CsGaS₂-mC16 (No. 15)
functional: DD-r²SCANH with spin-orbit coupling
theoretical electronic band gap: 5.48 eV

trigonal LiMgPtGa (No. 164)
functional: DFT (PBEsol)
theoretical electronic band gap: 0.00 eV

triclinic BiCuF₈ (No. 2)
functional: HSE06+D3
theoretical electronic band gap: 1.57 eV

trigonal Zr₄Co₂As₅ (No. 164)
functional: DFT (r2SCAN)
theoretical electronic band gap: 0.00 eV

NaY2PS2 (P-3m1)
functional: hybrid DFT (HSE06)
theoretical electronic band gap: 1.44 eV

cubic Li₃TaO₄ (No. 217)
functional: DFT (r2SCAN)
theoretical electronic band gap: 4.99 eV
measured: Li3TaO4 (alloy, Fm-3m): band gap 4.65 eV

rhombohedral SrGeTe₂ (No. 166)
functional: hybrid DFT (HSE06)
theoretical electronic band gap: 2.05 eV

tetragonal Ba₃GeO₅ (No. 130)
functional: hybrid DFT (HSE06)
theoretical electronic band gap: 4.73 eV